Simulation summary

HoRh in Pm-3m, No. 221 | vdW-DF2 | enthalpy of formation -1.01 eV atom⁻¹; vs measured: formation enthalpy = -174 kJ/mol (298 K, high temperature calorimetry)
In2BP3O12 in P63/m | PBE0 | enthalpy of formation -2.23 eV atom⁻¹
Ce7Ni3 in P63mc, No. 186 | rev-vdW-DF2 | enthalpy of formation -0.16 eV atom⁻¹
PbTaSe2 in P-6m2, No. 187 | rVV10 | enthalpy of formation -0.59 eV atom⁻¹
AuI in P42/ncm, No. 138 | GGA-PBE | enthalpy of formation -0.08 eV atom⁻¹; vs measured: formation enthalpy = 0 eV/atom (powder, 298.15 K, evaluated thermochemical table)
cubic CaTiO3 in Pm-3m, No. 221 | vdW-DF-cx | enthalpy of formation -3.26 eV atom⁻¹; vs measured: CaTiO3 (Pnma): formation enthalpy = -3.4422 eV/atom (298 K)
TlHgCl3 in Pnma, No. 62 | SCAN | enthalpy of formation -0.93 eV atom⁻¹
CsSCN in Pnma, No. 62 | SCAN | enthalpy of formation -0.56 eV atom⁻¹; vs measured: formation enthalpy = -50 kcal/mol, or -0.542 eV/atom (298 K, thiocyanate)
triclinic RuP4 | vdW-DF-cx | enthalpy of formation -0.49 eV atom⁻¹
AgPd(IO3)3 in P-1, No. 2 | RPBE (remark: it relaxed far from the starting structure) | enthalpy of formation -0.14 eV atom⁻¹
hexagonal TbInO3 in P63cm, No. 185 | rev-vdW-DF2 | enthalpy of formation -2.73 eV atom⁻¹
α-BeCl2 | GGA-PBE | enthalpy of formation -1.47 eV atom⁻¹; vs measured: formation enthalpy = -117.1 kcal/mol (α', direct combustion of elements)
Heusler Mn2VAl in Fm-3m, No. 225 | r²SCAN | enthalpy of formation -0.36 eV atom⁻¹
BiTeI in P3m1 | LAK | enthalpy of formation -0.35 eV atom⁻¹; vs measured: formation enthalpy = -82.58 kJ/mol (298 K, EMF data of Aliev and Babanly 2008)
C14 Laves phase TaFe2 | revPBE | enthalpy of formation -0.20 eV atom⁻¹; vs measured: formation enthalpy = -57.8 kJ/mol
Ce3Pd3Bi4 in I-43d, No. 220 | HSE | enthalpy of formation -1.05 eV atom⁻¹
D03 Fe3Ga | r2SCAN0 | enthalpy of formation -0.08 eV atom⁻¹
LiI in Fm-3m, No. 225 | r2SCAN, corrected for spin-orbit coupling | enthalpy of formation -1.35 eV atom⁻¹; vs measured: formation enthalpy = -271 kJ/mol (cubic)
BaGa4Se7 in Pc, No. 7 | AM05 | enthalpy of formation -0.86 eV atom⁻¹
anglesite (PbSO4) in Pnma, No. 62 | BEEF-vdW, with its ensemble's spread | enthalpy of formation -1.44 eV atom⁻¹; vs measured: formation enthalpy = -918.4 kJ/mol (BaSO4 type, 298 K)
AgAlTe2 in I-42d, No. 122 | rev-vdW-DF2 | enthalpy of formation -0.32 eV atom⁻¹
rock-salt LiH | HSE06+D3 | enthalpy of formation -0.54 eV atom⁻¹; vs measured: formation enthalpy = -21.61 kcal/mol (rock-salt, 298 K)
CsBa2SnS4Cl in P21/c, No. 14 | RPBE | enthalpy of formation -1.53 eV atom⁻¹
Na2CdGe2S6 in Cc, No. 9 | BLYP (remark: it relaxed far from the starting structure) | enthalpy of formation -0.72 eV atom⁻¹